[r2SCAN] L12-ordered Fe₃Pt: magnetic moment = 2.34 μB per atom; vs measured: saturation moment per atom = 2.24 μB (Cu3Au type, 0 K, ordered state)
[r2SCAN] tetragonal GeO₂: elastic stiffness constant C33 = 577.4 GPa, elastic stiffness constant C44 = 159.1 GPa, Poisson's ratio from the Hill-averaged bulk and shear moduli = 0.252, polycrystalline longitudinal sound velocity = 8.592 km/s, isotropic aggregate VS = 4.951 km/s, elastic-constant Debye temperature TD = 777.0 K; vs measured: C33 = 599.4 GPa (rutile structure, 298 K), C44 = 161.5 GPa (single crystal, ultrasonics), Poisson's ratio = 0.26 (tetragonal), longitudinal speed of sound = 8.56 km/s (rutile, 293 K, Hill average of single-crystal elastic constants, ultrasonic pulse), transverse speed of sound = 4.9 km/s (rutile, 298 K), Debye temperature = 870 K (tetragonal)
[r2SCAN] Zr2TaMoC4 in C2/m, +1.5% biaxial strain in the (100) plane: DOS within ~0.2 eV of EF = 0.360 states/eV per atom, total energy per atom referenced to zero strain = 9.228 meV per atom, direction-averaged in-plane stress σip (positive for tension) = 8.180 GPa
[r2SCAN] orthorhombic CsRbMn₂F₁₀ in #26: magnetic moment = 0.43 μB per atom
[rev-vdW-DF2] rhombohedral SiC in #160: calculated band gap = 0.00 eV; vs measured: SiC (α, P63mc): band gap = 2.99 eV (300 K)
[MACE-MPA-0 (machine-learned potential)] inverse perovskite Ba₃PbO, ε_biax = -1.6% in the (001) plane: average volume per atom = 33.2 Å³ per atom; vs measured: unstrained Ba3PbO (Pm-3m): volume = 32.54 Å³/atom (diffraction)
[r2SCAN] trigonal SrMn₂As₂ in #164, ε_biax = +2% in the (0001) plane (remark: not the ground state): magnetic moment = 1.68 μB per atom
[PBE] orthorhombic PtPdSi₂ in #26, ε_biax = +1.2% in the (010) plane: length of lattice vector a = 3.600 Å, unit-cell parameter b = 6.014 Å, c lattice constant = 5.692 Å, mass density = 9.639 g/cc, mean nearest-neighbor separation = 2.451 Å, min. Pd–1NN distance = 2.467 Å
[PET-OMat-S (machine-learned potential)] rhombohedral Ti₃Nb₃SnSb in #146: elastic stiffness constant C44 = 45.00 GPa, Poisson's ratio from the Hill-averaged bulk and shear moduli = 0.374, polycrystalline longitudinal sound velocity = 4.872 km/s, isotropic aggregate VS = 2.187 km/s, elastic-constant Debye temperature TD = 278.2 K
[PBEsol] tetragonal BaCaNb₂O₆ in #123, ε_biax = -2% in the (001) plane: lattice strain perpendicular to the (001) planes = 1.301 %
[r2SCAN] orthorhombic CaTiO₃ in #62, ε_biax = +1% in the (001) plane: total energy per atom referenced to zero strain = 2.272 meV per atom, direction-averaged in-plane stress σip (positive for tension) = 3.447 GPa
[PET-OMat-S (machine-learned potential)] hexagonal MgHfHg₆ in #187: formation enthalpy = 0.02 eV/atom
[PBEsol] Cs2Ni3P2I2 in Fmm2, at 2 GPa (remark: doubtful): me* = 0.69 m_0
[PBE] hexagonal ZnSe: formation enthalpy = -0.70 eV/atom; vs measured: ZnSe (F-43m): formation enthalpy = -39.9 kcal/mol
[LDA] TaMnH in Amm2: magnetic moment = 0.43 μB per atom
[GW (G0W0 from PBE)] tetragonal ScAlN₂ in #123, ε_biax = -2% in the (110) plane: calculated band gap = 1.60 eV
[PBEsol] rock-salt ScN in Fm-3m: average volume per atom = 11.1 Å³ per atom; vs measured: volume = 10.94 Å³/atom (diffraction)
[PET-MAD-S 1.6 (machine-learned potential)] triclinic HfWGeSiO₈ in #2: modulus of rigidity (Hill average) = 151.7 GPa, VRH-averaged elastic modulus E = 381.7 GPa, Poisson's ratio from the Hill-averaged bulk and shear moduli = 0.258, polycrystalline longitudinal sound velocity = 7.587 km/s, isotropic aggregate VS = 4.333 km/s, elastic-constant Debye temperature TD = 662.7 K
[PBEsol] orthorhombic Cd₃BeS₂Se₂ in #35: K0 = 63 GPa
[SCAN] tetragonal TaWRu₃Co₃ in #99 (remark: doubtful: it includes the strain energy of another functional's geometry): formation enthalpy = -0.04 eV/atom
[MACE-MPA-0+D3(BJ) (machine-learned potential)] Mo2S3Te in Imm2, +2.25% biaxial strain in the (010) plane, other dimensions held: total energy per atom referenced to zero strain = 15.69 meV per atom, direction-averaged in-plane stress σip (positive for tension) = 5.250 GPa
[revTPSS] rock salt InAs in #225: polycrystalline longitudinal sound velocity = 3.962 km/s, isotropic aggregate VS = 1.976 km/s, elastic-constant Debye temperature TD = 233.1 K; vs measured: InAs (F-43m): longitudinal speed of sound = 4.28 km/s, transverse speed of sound = 2.35 km/s; InAs (sphalerite, F-43m): Debye temperature = 249 K
[MACE-MPA-0+D3(BJ) (machine-learned potential)] HfTiO4 in P21: average volume per atom = 10.6 Å³ per atom
[GFN1-xTB (tight binding)] monoclinic Ga₄SbP₃As₂ in #8, ε_biax = -2% in the (001) plane: total energy per atom referenced to zero strain = 4.320 meV per atom, direction-averaged in-plane stress σip (positive for tension) = -1.504 GPa